{"compound": "Zr4HfWN6", "space_group": "C2/m", "method": "r²SCAN", "volume [Å³/atom]": 13.4}
{"compound": "M-fergusonite LuNbO4", "system": "(001) in-plane biaxial strain of +4.5%", "method": "HSE06", "calculated smallest direct gap [eV]": 5.442, "median energy of the optical transitions [eV]": 9.981}
{"compound": "La2Cu2O5", "space_group": "Pbam", "system": "(100) in-plane biaxial strain of +0.8%", "method": "PET-MAD-S 1.6 (machine-learned potential)", "energy relative to the unstrained cell [meV/atom]": 0.988, "mean in-plane stress, positive in tension [GPa]": 1.648}
{"compound": "TaSn2Pt2Se10", "space_group": "P-3m1", "system": "-0.8% [1-100] uniaxial strain", "method": "LDA", "density of states within about 0.4 eV of the Fermi level [states/eV per atom]": 0.229}
{"compound": "SiAl2C", "space_group": "R-3m", "method": "r²SCAN", "volume [Å³/atom]": 14.2}
{"compound": "FeCo2Ni9", "space_group": "P4/mmm", "system": "at p = 4 GPa", "method": "MACE-MPA-0 (machine-learned potential)", "bulk modulus [GPa]": 240}
{"compound": "VTaGe", "space_group": "I4/mmm", "method": "r²SCAN", "density [g/cm³]": 10.44, "mean distance to the nearest neighbour [Å]": 2.555, "lattice constant a [Å]": 3.774, "lattice constant c [Å]": 13.60, "mean distance from the V site to its 5 nearest neighbours [Å]": 2.644}
{"compound": "Ca2Pd3AgSn4", "space_group": "P-4m2", "method": "PBEsol", "remark": "doubtful: the k-mesh, or the interpolation on it, may be too coarse", "density of states within about 0.2 eV of the Fermi level [states/eV per atom]": 0.439}
{"compound": "HfZrPt12In2", "space_group": "I4/mmm", "method": "AM05", "remark": "doubtful: it includes the strain energy of another functional's geometry", "formation energy [eV/atom]": -0.76}
{"compound": "CrZn", "space_group": "P4/nmm", "system": "90° magnetic spiral", "method": "PBEsol", "largest spin moment on one atom [μB]": 0.000, "energy relative to the parallel start [meV per Cr atom]": -0.001, "density of states within about 0.4 eV of the Fermi level [states/eV per atom]": 0.691}
{"compound": "Zr5Ge", "space_group": "P-62m", "method": "PBEsol", "formation energy [eV/atom]": -0.21}
{"compound": "SbAlO3", "space_group": "R3m", "method": "HSE06", "volume [Å³/atom]": 11.4}
{"compound": "WCl3Br", "space_group": "C2/m", "system": "at p = 1.5 GPa", "method": "HSE06+D3", "calculated smallest direct gap [eV]": 1.315}
{"compound": "InF3", "space_group": "R-3c", "system": "(0001) in-plane biaxial strain of -3%", "method": "r²SCAN", "remark": "doubtful: the pseudopotential, basis or grid may have caused an error", "lattice constant a [Å]": 5.089, "lattice constant c [Å]": 15.03, "density [g/cm³]": 5.079, "expt.": "unstrained InF3 (R-3c): a = 5.41, c = 14.377 Å (diffraction); unstrained InF3 (hexagonal, R-3c): density 4.39 g/cm³ (298 K)"}
{"compound": "MnFeSe2", "space_group": "P-4m2", "system": "+1.5% [001] uniaxial strain", "method": "PBEsol+DMFT", "largest lasting moment of a d shell in the paramagnet [μB]": 2.509, "largest instantaneous moment of a d shell [μB]": 3.014}
{"compound": "P4Se2S3", "space_group": "C2/c", "system": "at the lattice parameters of As4Se2S3", "method": "r2SCAN+D3(BJ)", "onset of strong absorption (10 per μm) [eV]": 1.599, "reflectance at 589 nm [%]": 27.56, "refractive index at 589 nm": 3.038, "refractive index at 193 nm": 2.039, "extinction coefficient at 193 nm": 1.412}
{"compound": "CaNiSi2", "space_group": "R-3m", "method": "TM", "density of states within about 0.2 eV of the Fermi level [states/eV per atom]": 0.292, "mean Fermi velocity [10⁵ m/s]": 6.873, "energy relative to the Cmcm structure [meV/atom]": 3.85}
{"compound": "Pb3CdSe4", "space_group": "P4/mmm", "system": "(100) in-plane biaxial strain of +2%", "method": "GFN1-xTB (tight binding)", "volume [Å³/atom]": 26.4}
{"compound": "CoPtNi", "space_group": "P3m1", "system": "(11-20) in-plane biaxial strain of +3%", "method": "EAM (force field)", "volume [Å³/atom]": 12.6}
{"compound": "IrNi7", "space_group": "Fm-3m", "system": "+3% [001] uniaxial strain", "method": "v2-sregTM", "calculated band gap [eV]": 0.00}
{"compound": "PdTi7Ge4", "space_group": "P-3m1", "method": "PBEsol", "density [g/cm³]": 6.656, "mean distance to the nearest neighbour [Å]": 2.593, "lattice constant a [Å]": 4.475, "lattice constant c [Å]": 10.53, "mean distance from the Ti site to its first shell of neighbours [Å]": 2.811}
{"compound": "rock-salt YSb", "space_group": "Fm-3m", "method": "PBEsol", "Poisson's ratio (Hill average)": 0.258, "longitudinal speed of sound in a polycrystal [km/s]": 4.352, "transverse speed of sound in a polycrystal [km/s]": 2.484, "elastic Debye temperature [K]": 268.7}
{"compound": "MoGe2", "space_group": "P6222", "system": "(0001) in-plane biaxial strain of +1.5%", "method": "r2SCAN+D3(BJ)-ATM", "energy relative to the unstrained cell [meV/atom]": 6.556, "mean in-plane stress, positive in tension [GPa]": 4.551}
{"compound": "PbZnSe2", "space_group": "P4/mmm", "method": "SOGGA", "volume [Å³/atom]": 23.4}
{"compound": "Ba3SrZn2O6", "space_group": "C2", "method": "r²SCAN", "density [g/cm³]": 5.923, "mean distance to the nearest neighbour [Å]": 2.214, "lattice constant a [Å]": 5.583, "lattice constant b [Å]": 13.20, "lattice constant c [Å]": 5.576, "β of the conventional cell [°]": 97.64}
{"compound": "SrMg3PbN4", "space_group": "P1", "system": "ordered P1 structure with 46% unlike-atom pairs", "method": "r²SCAN", "mean electron effective mass [m_e]": 0.18}
{"compound": "U2PN2", "space_group": "I4/mmm", "method": "LDA", "remark": "doubtful", "volume [Å³/atom]": 14.1}
{"compound": "Ba2P2O7", "space_group": "C2/m", "method": "PBEsol", "remark": "without LO-TO splitting", "highest zone-center phonon frequency [cm-1]": 1051}
{"compound": "Ti5Ge3Se", "space_group": "P63/mcm", "method": "PBEsol", "formation energy [eV/atom]": -0.82}
{"compound": "rock-salt InP", "space_group": "Fm-3m", "method": "PBEsol", "density of states within about 0.2 eV of the Fermi level [states/eV per atom]": 0.526, "mean Fermi velocity [10⁵ m/s]": 7.596, "shear modulus (Hill average) [GPa]": 39.48, "Young's modulus (Hill average) [GPa]": 102.7, "elastic constant C11 [GPa]": 173.4, "elastic constant C12 [GPa]": 42.37, "expt.": "InP (F-43m): shear modulus 33 GPa, Young's modulus 86 GPa"}
{"compound": "cubic SrTiO3", "space_group": "Pm-3m", "system": "+3% shear, axes [001] and [110]", "method": "r²SCAN", "hole mass (harmonic mean over directions) [m_e]": 1.179, "median energy of the optical transitions [eV]": 6.207, "energy relative to the unstrained cell [meV/atom]": 4.104, "shear stress [GPa]": 3.652}
{"compound": "TaNbW6S12Se4", "space_group": "Imm2", "method": "rVV10", "formation energy [eV/atom]": -0.83}